Computed values

| Crystal | Symmetry | Functional | Atomic volume [Å³/atom] | measured |
|---|---|---|---|---|
| cubic Ba6 O8 Zr1 | Fm-3m | hybrid DFT (HSE06) | 20.7 | - |
| orthorhombic Hg3 Se1 Te2 | Imm2 | r2SCAN+rVV10 | 32.7 | - |
| tetragonal Ga2 Si1 Te1 | I-42d | r2SCANh | 25.7 | - |
| tetragonal Ge1 Te4 Zn2 | I-4 | r2SCAN+rVV10 | 29.7 | - |
| trigonal Al1 O6 Te1 Y1 | P312 | DFT (r2SCAN) | 11.9 | - |
| calcite-type ferric borate | - | r2SCAN+U | 9.0 | volume = 8.95 Å³/atom (diffraction) |
| LiCu2Sn | P63/mmc | DFT (PBEsol) | 14.7 | - |
| orthorhombic F2 H1 N1 O3 Xe1 | Pnma | r2SCAN+D4 | 14.5 | - |
| Ba15Cu32GeO32 | I-4m2 | DFT (r2SCAN) | 16.3 | - |
| orthorhombic Ag2 Ba1 | Imma | DFT (LDA) | 25.4 | volume = 28.16 Å³/atom (diffraction) |
| Ta2GaN | P63/mmc | DFT (r2SCAN) | 13.6 | - |
| rhombohedral Bi15 S48 Sc16 Ta1 | R3 | HSEsol | 23.0 | - |
| triclinic Lu(ClO4)3·3H2O | P-1 | r2SCAN+rVV10 | 11.0 | - |
| tetragonal Ag2 Cu1 Ta1 Te4 | P-42m | r2SCAN+rVV10 | 29.7 | - |
| trigonal Ge2 Na2 O7 Sn2 | P-3 | DFT (r2SCAN) | 15.0 | - |
| orthorhombic Mn2SiO4 (manganese(II) orthosilicate) | Pnma | hybrid DFT (HSE06) | 11.6 | volume = 11.62 Å³/atom (diffraction) |